First-principles data

Mn4Si3Ge in R3, No. 146 by SevenNet-0 (machine-learned potential) => formation energy -0.39 eV atom⁻¹
CdHg3S2Te2 in Cmm2, No. 35 by DFT-LDA => GH 12.84 GPa, VRH-averaged elastic modulus E 35.68 GPa, Γ-point frequency of the computational cell's topmost phonon branch 255.1 cm-1, Poisson's ratio from the Hill-averaged bulk and shear moduli 0.390, speed of sound (longitudinal, polycrystalline) 3.100 km/s, aggregate shear-wave velocity VS 1.317 km/s
FeCo2 in P-3m1, No. 164 by PW91 => density of states within about 0.2 eV of the Fermi energy 0.982 states/eV per atom, avg. Fermi velocity vF 3.106 10⁵ m/s, electron spin polarization in an energy window around EF -63.53 %, largest atomic spin magnetic moment 2.509 μ_B
ZrTiO4 in P2_1/m, No. 11 by GGA-PBEsol => cell volume per atom 18.6 Å^3/atom
Co3Si(0001) in P6_3/mmc, No. 194, thickness t = 7.9 Å by DFT-LDA => total magnetic moment per atom 0.79 Bohr magnetons per atom
ScSbSeTe2, Te_Sb× defect in a sheet, 35-atom supercell by r²SCAN (remark: doubtful) => electron affinity χ 4.76 eV
Co2HfSi2(100) in I4/mmm, No. 139, thickness t = 5.5 Å by GGA-PBE => specific surface energy 2.69 J/m^2
CuCrSe2(11-20) in R3m, No. 160, thickness t = 7.4 Å by GGA-PBEsol => avg. NN distance rNN 2.365 Å, z_max − z_min of the slab's atomic positions 5.928 Å, shortest interatomic contact 2.303 Å
thortveitite-type Mg2As2O7(110), thickness t = 10.2 Å by revTPSS (remark: doubtful: it includes the strain energy of another functional's geometry) => specific surface energy 0.48 J/m^2
FeCoNi(100) in C2/m, No. 12, thickness t = 18.1 Å by GGA-PBEsol => density of states within about 0.2 eV of the Fermi energy 0.902 states/eV per atom, electron spin polarization in an energy window around EF -60.47 %, largest atomic spin magnetic moment 2.713 μ_B
face-centered cubic Ru(111), thickness t = 4.4 Å by GGA-PBE => work function φ 5.02 eV [experiment: Ru (P63/mmc): work function 4.73 eV (contact potential difference)]
Sn4S3Se5 in Pm, No. 6, two-dimensional structure, number of layers: 2 by rev-vdW-DF2 => hole effective mass (harmonic mean over directions) 0.313 mₑ
zincblende GaN in F-43m, No. 216 by PET-OMAD-S (machine-learned potential) => bulk modulus B0 179 GPa [experiment: GaN (hexagonal, P63mc): bulk modulus 188 GPa]
InVP2I2 in P-6m2, No. 187 by PBE+D3(BJ) => density of states within about 0.4 eV of the Fermi energy 0.506 states/eV per atom
MoN(10-10) in P6_3/mmc, No. 194, thickness t = 4.9 Å by r²SCAN => density of states within about 0.2 eV of the Fermi energy 0.445 states/eV per atom
rutile-type ZrO2 by GGA-PBE => cell volume per atom 13.1 Å^3/atom [experiment: ZrO2 (P21/c): volume 11.73 Å³/atom (298 K, diffraction)]
NaSnN(11-20) in P6_3mc, No. 186, thickness t = 6.6 Å by r²SCAN => IP 3.51 eV
Si2CGe in Pmn2_1, No. 31 by PET-OMat-S (machine-learned potential) => cell volume per atom 15.1 Å^3/atom
MgCd2PAs in P3m1, No. 156, V_Cd× defect (next to 3 As, 3 Cd and 1 P), 30-atom supercell by DFT-LDA => largest atomic spin magnetic moment 0.000 μ_B
Hf2ZrCN2(10-10) in P-3m1, No. 164, thickness t = 11.3 Å by MACE-MPA-0 (machine-learned potential) => specific surface energy 2.70 J/m^2
MgSnO2 in P2_1/m, No. 11, V_O× defect (next to 4 Sn), 32-atom supercell by PBE+D3(BJ) => calculated largest eigenvalue gap in the neighborhood of the Fermi level 1.114 eV, calculated gap between the highest occupied and lowest unoccupied levels 1.114 eV
TaNbAl6 in C2/m, No. 12 by GGA-PBE => cell volume per atom 16.0 Å^3/atom
WMo2(010) in Fmmm, No. 69, thickness t = 6.7 Å by EAM (force field) => specific surface energy 2.31 J/m^2
cubic BN(110), thickness t = 10.3 Å by GGA-PBE => avg. NN distance rNN 1.529 Å, z_max − z_min of the slab's atomic positions 8.961 Å, shortest interatomic contact 1.459 Å
BaSrTiSnO6 in Pmmm, No. 47 by SevenNet-0+D3(BJ) (machine-learned potential) (remark: doubtful: the cell and its end members may not have kept one structure) => mixing energy relative to Ba2TiSnO6 and Sr2TiSnO6 in the P4/mmm structure 2.739 meV per atom
Zr6FeTeS in P-6 by r²SCAN => ρ_calc 7.137 g/cm^3, avg. NN distance rNN 2.699 Å, unit cell dimension a 7.623 Å, unit cell dimension c 3.527 Å, avg. distance from Te to its 9 NNs 3.013 Å, avg. distance from S to its 9 NNs 2.812 Å
Mg2SnSiO6 in R3 by GGA-PBE => effective mass of electrons 0.35 mₑ
SnSiO4 in P2_12_12, No. 18 by PBE0@PBE => calculated lowest direct bandgap 5.176 eV
AlBN2 in P-4m2, No. 115, V_N× defect, biaxially strained by -1.2% in the (001) plane, cell of 64 atoms by DFT-LDA => mean outward relaxation of the nearest neighbours around the defect 0.018 Å, largest host-atom relaxation distance 0.259 Å
CaMgSi(001) in Pnma, No. 62, thickness t = 12.4 Å by DFT-LDA (remark: doubtful: the gap is so narrow that the bands may be crossed or inverted) => calculated band gap 0.10 eV [experiment: bulk CaMgSi (Pnma): band gap 0.26 eV (photoemission)]
Ca2PbO4(010) in Pbam, No. 55, thickness t = 4.9 Å by GGA-PBE (remark: doubtful: it includes the strain energy of another functional's geometry) => specific surface energy 1.21 J/m^2
In3Ga3S2Se4 in Cm, No. 8, two-dimensional structure, number of layers: 1 by PBE+D3 => electron affinity χ 4.04 eV